{"formula": "ZrNiLi₂O₄", "sg": "#12", "xc": "PBE+U", "magnetic moment [μB per atom]": 0.25}
{"formula": "ordered In₀.₅Al₀.₅P₀.₅As₀.₅", "sg": "#25", "case": "[100]–[010] shear strain: +5.4%", "xc": "CHGNet 0.3.0 (machine-learned potential)", "energy relative to the unstrained cell [meV/atom]": 0.874, "shear stress [GPa]": 0.214}
{"formula": "L12 Ni₃Fe", "sg": "#221", "case": "uniaxial strain ∥ [111]: +1.5%, transverse dimensions constant", "xc": "MACE-MPA-0 (machine-learned potential)", "energy relative to the unstrained cell [meV/atom]": 2.909, "uniaxial stress, positive in tension [GPa]": 5.466}
{"formula": "SiGe7", "sg": "P3m1", "xc": "HSE06", "calculated band gap [eV]": 0.62}
{"formula": "TiCsBr₃", "sg": "#194", "case": "+1% biaxial strain parallel to (0001)", "xc": "PW91", "calculated band gap [eV]": 0.00}
{"formula": "ordered Si₀.₅Ge₀.₁₂₅Sn₀.₃₇₅", "sg": "#8", "case": "-4.5% biaxial strain parallel to (001)", "xc": "r2SCAN", "lattice constant a [Å]": 13.31, "lattice constant b [Å]": 3.952, "lattice constant c [Å]": 7.428, "density [g/cm³]": 4.645, "mean distance to the nearest neighbour [Å]": 2.443, "shortest distance from Sn to its first shell of neighbours [Å]": 2.518}
{"formula": "Fe₂BSb", "sg": "#4", "case": "+2.25% biaxial strain parallel to (001)", "xc": "r2SCAN", "magnetic moment [μB per atom]": 1.03}
{"formula": "ordered Si₀.₅Ge₂.₅N₄", "sg": "#6", "case": "-1.5% strain applied along the [010] axis", "xc": "PBEsol", "uniaxial stress, positive in tension [GPa]": -6.085}
{"formula": "PdPtSbNa", "sg": "#156", "case": "same cell size and shape as PdPtSbBi", "xc": "PBE", "mean distance to the nearest neighbour [Å]": 2.760, "mean distance from the Na site to its 6 nearest neighbours [Å]": 2.870}
{"formula": "Li₃LaPBi", "sg": "#156", "xc": "PBE", "formation energy [eV per atom]": -0.85}
{"formula": "PbSc₃C", "sg": "#221", "xc": "r2SCAN", "bulk modulus [GPa]": 103}
{"formula": "Ni₂CoRuSi₈", "sg": "#65", "xc": "PBE", "longest distance from Si to its first shell of neighbours [Å]": 2.922}
{"formula": "PbBrI", "sg": "R3m", "case": "+1.2% biaxial strain in the (0001) plane", "xc": "optB88-vdW", "energy relative to the unstrained cell [meV/atom]": 0.900, "mean in-plane stress, positive in tension [GPa]": 0.293}
{"formula": "MnPbSe₂", "sg": "#141", "case": "same cell size and shape as CaMnSe₂", "xc": "PBEsol", "largest spin moment on one atom [μB]": 4.275}
{"formula": "ordered GaSe₀.₅S₀.₅", "sg": "#187", "xc": "HSE06@PBE", "calculated smallest direct gap [eV]": 1.825}
{"formula": "Nb₂CN", "sg": "#74", "xc": "SevenNet-0 (machine-learned potential)", "volume [Å³ per atom]": 11.3}
{"formula": "cubic ZrO₂", "sg": "#225", "xc": "PBE", "volume [Å³ per atom]": 11.2, "measured": "volume = 11.34 Å³/atom (diffraction)"}
{"formula": "In4P2AsSb", "sg": "P-4m2", "case": "at 4 GPa", "xc": "PBEsol", "lattice constant a [Å]": 4.224, "lattice constant c [Å]": 11.91, "density [g/cm³]": 5.611, "mean distance to the nearest neighbour [Å]": 2.556, "shortest distance from Sb to its first shell of neighbours [Å]": 2.713, "longest distance from Sb to its first shell of neighbours [Å]": 2.713}
{"formula": "ScNbNi2", "sg": "Pm", "case": "+1.5% uniaxial strain along [001]", "xc": "PBE", "density of states within about 0.2 eV of the Fermi level [states/eV per atom]": 0.795, "mean Fermi velocity [10⁵ m/s]": 1.944, "energy relative to the unstrained cell [meV/atom]": 0.569, "uniaxial stress, positive in tension [GPa]": 0.781}
{"formula": "ordered Mg₀.₅Zn₀.₅TeO₄", "sg": "#3", "xc": "PBE", "mean distance from the Te site to its 6 nearest neighbours [Å]": 1.976}
{"formula": "ZnGaInO₄", "sg": "#160", "xc": "PBEsol", "volume [Å³ per atom]": 11.7}
{"formula": "Zn₃YC₂", "sg": "#191", "xc": "PET-OMat-S (machine-learned potential)", "shear modulus (Hill average) [GPa]": 29.69, "Young's modulus (Hill average) [GPa]": 82.27, "elastic constant C11 [GPa]": 158.5, "elastic constant C12 [GPa]": 122.5, "elastic constant C13 [GPa]": 64.16, "elastic constant C33 [GPa]": 264.5}
{"formula": "Li3N", "sg": "P6/mmm", "xc": "PBE", "calculated band gap [eV]": 1.06, "measured": "band gap = 2.2 eV (300 K)"}
{"formula": "L10 NiCo", "sg": "#123", "xc": "vdW-DF-cx", "volume [Å³ per atom]": 10.5}
{"formula": "face-centered cubic Pd", "xc": "GFN1-xTB (tight binding)", "volume [Å³ per atom]": 15.8, "measured": "volume = 14.71 Å³/atom (diffraction)"}
{"formula": "WZrC₂", "sg": "#25", "case": "-1% strain applied along the [001] axis", "xc": "SCAN", "calculated band gap [eV]": 0.00}
{"formula": "ordered Ge₁.₅Si₁.₅N₄", "sg": "#146", "xc": "PET-OMat-S+D3(BJ) (machine-learned potential)", "formation energy [eV per atom]": -0.67}
{"formula": "Al₆Mg₄O₁₂S", "sg": "#217", "xc": "r2SCAN", "electron effective mass [electron masses]": 0.40}
{"formula": "Co₂₁Ti₂B₆", "sg": "#225", "xc": "PBE", "density [g/cm³]": 8.089, "mean distance to the nearest neighbour [Å]": 2.118, "lattice constant a [Å]": 10.47, "mean distance from the Ti site to its 4 nearest neighbours [Å]": 2.402, "measured": "a = 10.537 Å (298 K)"}
{"formula": "PtIrO₄", "sg": "#164", "case": "+0.8% biaxial strain parallel to (0001)", "xc": "PBE+D3(BJ)", "strain normal to the (0001) plane [%]": -0.889}
{"formula": "Na₆GeS", "sg": "#187", "case": "pressure: 2 GPa", "xc": "CHGNet 0.3.0 (machine-learned potential)", "volume [Å³ per atom]": 23.2}
{"formula": "Ti₄Sr₃EuO₁₂", "sg": "#123", "xc": "PBE+U", "lattice constant a [Å]": 3.943, "lattice constant c [Å]": 15.77}